DFT results

- La3InC (Pm-3m): PET-MAD-S 1.6 (machine-learned potential) shear modulus (Hill average) 37.83 GPa, Young's modulus (Hill average) 96.17 GPa, elastic constant C11 126.3 GPa, elastic constant C12 41.81 GPa, elastic constant C44 35.16 GPa, Poisson's ratio (Hill average) 0.271
- rhombohedral lithium bismuth fluoride LiBiF4 (R-3m, No. 166): LDA electron effective mass 1.29 m_e
- indium nitride, (0001) biaxial strain, ε∥ = -2.25%, ε⊥ = 0: GGA-PBE energy relative to the unstrained cell 15.52 meV/atom, mean in-plane stress, positive in tension -7.151 GPa
- tetragonal Mg2SnSiN4 (I-4, No. 82), under uniaxial strain of +0.8% in the [001] direction: GGA-PBE theoretical band gap 2.01 eV
- trigonal sulfur (P3_121, No. 152): GGA-PBE (remark: doubtful) volume 34.0 Å³/atom [measured: S (Fddd): volume = 25.76 Å³/atom (298 K, diffraction)]
- trigonal molybdenum rhenium telluride MoReTe4 (P-3m1, No. 164): rev-vdW-DF2 lattice constant a 3.586 Å, lattice constant c 27.47 Å, density 8.605 g/cm³, mean distance to the nearest neighbour 2.719 Å
- 2H-copper scandium oxide (P6_3/mmc, No. 194), -2% isotropic strain within the (0001) plane: GGA-PBEsol (remark: doubtful) strain normal to the (0001) plane 1.133 %
- rhombohedral hafnium tantalum niobium carbide HfTa2Nb2C5 (R-3m, No. 166), (0001) biaxial strain, ε∥ = -4.5%, ε⊥ = 0: GGA-PBE density of states within about 0.2 eV of the Fermi level 0.283 states/eV per atom, energy relative to the unstrained cell 115.9 meV/atom, mean in-plane stress, positive in tension -39.13 GPa
- hexagonal tungsten molybdenum nitride W2MoN3 (P-6m2, No. 187): PET-MAD-S 1.6 (machine-learned potential) bulk modulus 320 GPa
- trigonal Hf5NbCN5 (P3m1, No. 156), at p = 4 GPa: GGA-PBE change in volume -1.450 %
- tungsten molybdenum oxide WMoO6, nanosheet, both in-plane lattice constants changed by +1.5%: GGA-PBE (remark: doubtful) longest distance from O to its first shell of neighbours 2.138 Å
- Bi2Se2Te, sheet: r²SCAN ionization potential 6.21 eV